compound  symmetry  system  method  remark  result  experiment
PbSiGe$_{2}$  P3m1  -  DFT-PBE  -  formation energy from the elements 0.24 eV/atom  -
Cs$_{2}$BrI  P4/mmm  -  RPBE  doubtful  m$_{h}$* (harmonic average over directions) 1.651 m₀  -
bulk Janus 3R-MoSSe  -  +3% uniaxial deformation along [11$\bar{2}$0], cell otherwise fixed  PBE+D3(BJ)  without LO-TO splitting  highest-frequency Γ mode without LO–TO splitting 430 cm⁻¹  MoSSe (Janus 2H-type monolayer, P3m1): highest zone-centre phonon 441 cm⁻¹ (monolayer, 298 K, Raman)
Sr$_{2}$TiNbO$_{6}$  P4/mmm  -  DFT-PBEsol  -  volume 12.4 A^3/atom  -
zirconium(IV) sulfide  -  2D form  DFT-PBE  -  ionization potential (IP) 6.46 eV  -
In$_{3}$GaN$_{4}$  Pm  under +3.6% shear between [010] and [100]  GFN1-xTB (tight binding)  without LO-TO splitting  highest-frequency Γ mode without LO–TO splitting 445 cm⁻¹  -
InAl2BN4  P3m1  -  DFT (LDA)  doubtful: it includes the strain energy of another functional's geometry  formation energy from the elements -0.92 eV/atom  -
Sr2TiMoO6  P4/mmm, No. 123  -  PBE+U  -  volume 12.6 A^3/atom  -
W$_{5}$MoN$_{6}$  P$\bar{6}$m2  -  DFT-r2SCAN  -  DOS near E$_{F}$ (about ±0.4 eV) 0.510 states/eV per atom  -
KMgP  P4/nmm  -  PW91  -  incompressibility 31 GPa  -
MgZn$_{2}$S$_{2}$Se  P3m1  at 4 GPa  DFT-PBE  -  volume 21.0 A^3/atom  -
WSiC$_{2}$  P3m1  under +3% shear between [1$\bar{1}$00] and [0001]  DFT-PBEsol  -  DOS near E$_{F}$ (about ±0.2 eV) 0.329 states/eV per atom; strain-induced change in total energy 1.669 meV atom⁻¹; shear component of the stress tensor 1.621 GPa  -
Al5NP4  Imm2  -  DFT-PBE  -  computed direct band gap 0.613 eV  -
Pb$_{2}$TiSnO$_{6}$  Amm2  -  MACE-MPA-0 (machine-learned potential)  without LO-TO splitting  highest-frequency Γ mode without LO–TO splitting 668 cm⁻¹  -
Ge$_{2}$Si$_{9}$C  P3m1  +0.8% (0001) biaxial strain  SevenNet-0 (machine-learned potential)  -  strain-induced change in total energy 1.059 meV atom⁻¹; average in-plane stress (tensile positive) 1.104 GPa  -
NiHgF$_{3}$  Pm$\bar{3}$m  -  DFT-PBE  -  magnetization M 0.42 μB per atom  -
NaLiAl$_{2}$O$_{4}$  Pc  +1% (100) biaxial strain  WC  -  m$_{h}$* (harmonic average over directions) 2.748 m₀  -
ruthenium monosilicide  P6$_{3}$/mmc  -  TPSS  -  volume 16.8 A^3/atom  -
CuCo$_{7}$  P4/mmm  -0.5% (001) biaxial strain  DFT-PBE  -  computed VBM–CBM gap 0.00 eV  -
WMoS$_{2}$Se$_{2}$  P3m1  -1.5% (0001) biaxial strain  PET-MAD-S 1.6+D3(BJ) (machine-learned potential)  -  volume 18.7 A^3/atom  -
FePdNi$_{6}$  P4/mmm  -  PET-OMat-S (machine-learned potential)  without LO-TO splitting  highest-frequency Γ mode without LO–TO splitting 277 cm⁻¹  -
nickel  -  spins antiparallel between neighbouring (111) planes  optB88-vdW  doubtful  DOS near E$_{F}$ (about ±0.4 eV) 2.096 states/eV per atom  -
BeCo$_{2}$O$_{3}$  Imm2  -2% (001) biaxial strain  SevenNet-l3i5 (machine-learned potential)  -  strain-induced change in total energy 2.355 meV atom⁻¹; average in-plane stress (tensile positive) -1.843 GPa  -
PtAuSi$_{2}$  P2$_{1}$/m  -  SevenNet-l3i5 (machine-learned potential)  without LO-TO splitting  highest-frequency Γ mode without LO–TO splitting 377 cm⁻¹  -